Calculated properties

formula; symmetry; system; method; remark; result; expt.
InAl(BO3)2; R-3; H interstitial; r2SCAN; -; "binding energy of a single interstitial H atom -2.90 eV; relaxation volume of one H interstitial 12.3 Å^3; net cell magnetic moment change ΔM for one added H atom 1 Bohr magnetons"; -
Sr3GeO; R-3; -; r2SCAN; -; volume 28.6 Å³ per atom; Sr3GeO (Pnma): volume 25.73 Å³/atom (diffraction)
MoF3; Pm-3m; -; r²SCAN+U+rVV10; -; volume 17.2 Å³ per atom; volume 14.81 Å³/atom (diffraction)
Nb2Fe2GeSi; Pmc21; -; r2SCAN; -; formation energy -0.46 eV per atom; -
TlSe2; I4/mcm; -; r2SCAN; -; formation energy -0.21 eV per atom; -
KTi18Ga6C9O6; P-31m; -; r2SCAN; -; formation energy -1.41 eV per atom; -
NaTi2O3; P-3m1; -; r2SCAN; -; "mass density 4.45 g/cc; formation energy with respect to competing phases 66 meV atom⁻¹; cohesive energy 5.83 eV per atom; electronic density of states at the Fermi level N(EF) 0.13 per eV per atom"; -
PdHf7O16; P1; -; r2SCAN; -; formation energy -3.33 eV per atom; -
CsScO2; P63/mmc; -; QSGW with the vertex; -; "vertex-corrected QSGW band gap 5.39 eV; minimum direct band gap from QSGW with vertex corrections 6.01 eV"; -
ScNiPt6(211); Fm-3m; -; r2SCAN; -; surface energy per unit area 1.93 J m-2; -
Ti2TaGa2C2; R-3m; -; r²SCAN, with faces that a learned potential relaxed and DFT didn't; -; formation energy of a 5 nm nanoparticle from MLIP-relaxed slabs (no DFT relaxation) -0.493 eV per atom; -
Ti9Fe4Ir3Bi2; Imm2; -; r2SCAN; -; volume 16.4 Å³ per atom; -
Ti2Mo4CoAl(01-18); R-3m; -; r2SCAN; -; surface energy per unit area 2.45 J m-2; -
Sb16Se21S3(001); P-1; -; the study of adsorption in HSE06 (starting from r²SCAN+rVV10's structures); "on one of two sides that nearly tie; at this coverage"; HSE06-calculated hydrogen adsorption energy ΔE_H 0.99 eV; -
Ba5Bi3; P63/mcm; face: (0 0 1); r²SCAN+rVV10, with faces that a learned potential relaxed and DFT didn't; -; formation energy of a 5 nm nanoparticle from MLIP-relaxed slabs (no DFT relaxation) -0.971 eV per atom; -
Sc2Mg2Zr4Nb2Al9; R-3m; -; r2SCAN; -; "shear modulus G 83 GPa; modulus of elasticity 198 GPa"; -